According to PBEsol, La3TaSe7 (Cmcm) has a volume of 25.8 Å³ per atom. At the r2SCAN level, intermetallic CrAl₃ (I4/mmm) (remark: not the ground state) shows a lattice constant a of 3.834 Å, a lattice constant c of 16.01 Å, a density of 3.752 g/cm³ and a mean distance to the nearest neighbour of 2.711 Å. At the PET-OMat-S (machine-learned potential) level, Ta₄InC₂As (P6̄m2) shows a lowest optical phonon at the zone centre (negative if imaginary) of 67.40 cm⁻¹. At the PBEsol level, intermetallic ScNb₂Al₄ (I4/mmm) (cell parameters taken from LuNb₂Al₄) shows a density of states within about 0.2 eV of the Fermi level of 0.490 states/eV per atom. At the vdW-DF-C09 level, CaTiGe₂O₇ (C2) shows a calculated band gap of 3.19 eV. At the HSE06 level, InAl₃Sb₂As₂ (R3m) (-0.75% isotropic strain within the (0001) plane) shows a volume of 27.0 Å³ per atom. According to r2SCAN, intermetallic SrLaSn₄ (P2/m) has a density of 6.102 g/cm³, a mean distance to the nearest neighbour of 3.050 Å, a lattice constant a of 4.892 Å, a lattice constant b of 4.738 Å, a lattice constant c of 8.235 Å and a β of the conventional cell of 90.16 °. At the r2SCAN level, ordered Hf₀.₇₅Ti₀.₂₅O₂ (Pmmm) (P = 4.5 GPa) shows a lattice constant a of 3.513 Å, a lattice constant b of 4.955 Å, a lattice constant c of 6.988 Å, a density of 9.710 g/cm³, a mean distance to the nearest neighbour of 2.121 Å and a shortest distance from Ti to its first shell of neighbours of 2.093 Å. At the r2SCAN level, the uranium gold antimonide UAuSb₂ (P4/nmm) (+1% isotropic strain within the (001) plane) shows a net magnetic moment of 0.02 μB per atom. In experiments on unstrained UAuSb2 (P4/nmm), the saturation moment per atom is 0.2 μB (1.9 K, spontaneous magnetization). According to PBEsol, the magnesium beryllium zinc telluride Mg₂Be₂ZnTe₅ (R3m) (P = 0.5 GPa) has a volume of 22.1 Å³ per atom. According to LDA, Ni₄BSi (P4/mmm) has a density of states within about 0.2 eV of the Fermi level of 0.325 states/eV per atom. At the r2SCAN level, the barium manganese zinc fluoride BaMnZnF₆ (P312) shows a net magnetic moment of 0.56 μB per atom. At the AM05 level, niobium monoxide (Pm3̄m) shows a density of states within about 0.2 eV of the Fermi level of 0.379 states/eV per atom. According to PBEsol, Ag2Cu4Al (Imm2) has a density of states within about 0.2 eV of the Fermi level of 0.280 states/eV per atom. According to PET-OMat-S (machine-learned potential), the tantalum vanadium carbide Ta₃VC₄ (Pm3̄m) (uniaxial [001] strain of -0.8%) has an energy relative to the unstrained cell of 1.338 meV/atom and a uniaxial stress, positive in tension of -4.962 GPa. At the PET-OMAD-S (machine-learned potential) level, LiZnGe (P63/mmc) shows a shear modulus (Hill average) of 21.24 GPa, a Young's modulus (Hill average) of 56.83 GPa, an elastic constant C11 of 123.8 GPa, an elastic constant C12 of 55.24 GPa, an elastic constant C13 of 32.94 GPa and an elastic constant C33 of 68.55 GPa.